Simulation summary

We ran r²SCAN+rVV10 on SnPdS [P2_13] (temperature: 300) and found that its r2SCAN BTE lattice thermal conductivity along c at 300 K is 14.29 W/m·K.
When NaCl-type LiH is calculated with r²SCAN+rVV10, the ΔHf is -0.48 eV atom⁻¹. Experimentally, LiH (Fm-3m) has a formation enthalpy of -90.6 kJ/mol (298 K).
We ran r²SCAN+rVV10 on Cd2GeAs4 [Pnma] and found that its average volume per atom is 24.3 Å3/atom. As measured, Cd2GeAs4 (Pnma) has a volume of 24.12 Å³/atom (diffraction).
When CdCo4Sc [F-43m] (double counting: fixed, bands: r2scan, kelvin: 600) is calculated with r²SCAN+DMFT at 600 K with a fixed double counting, the sensitivity of the electrical resistivity to a factor-of-ten decrease in the assumed scattering rate is 49 %.
We ran DFT (r2SCAN) on AuPd4La [F-43m] and found that its crystallographic density Dx is 11.52 g cm⁻³, its E_compound − E_competing phases is 28 meV/atom, its cohesive energy of the solid is 4.58 eV atom⁻¹ and its DOS at the Fermi level is 0.53 per eV per atom.
When Sc2LaO4 [Cmcm] is calculated with DFT (r2SCAN), the net magnetization is 0.00 μB per atom.
When BaTeO3 [P41] is calculated with DFT (r2SCAN), the average volume per atom is 18.8 Å3/atom. Measurements on BaTeO3 (P21/m) find a volume of 18.76 Å³/atom (diffraction).
We ran DFT (r2SCAN) on LaSiI [P-3m1] and found that its crystallographic density Dx is 5.13 g cm⁻³, its E_compound − E_competing phases is -25 meV/atom, its cohesive energy of the solid is 4.56 eV atom⁻¹ and its DOS at the Fermi level is 0.30 per eV per atom.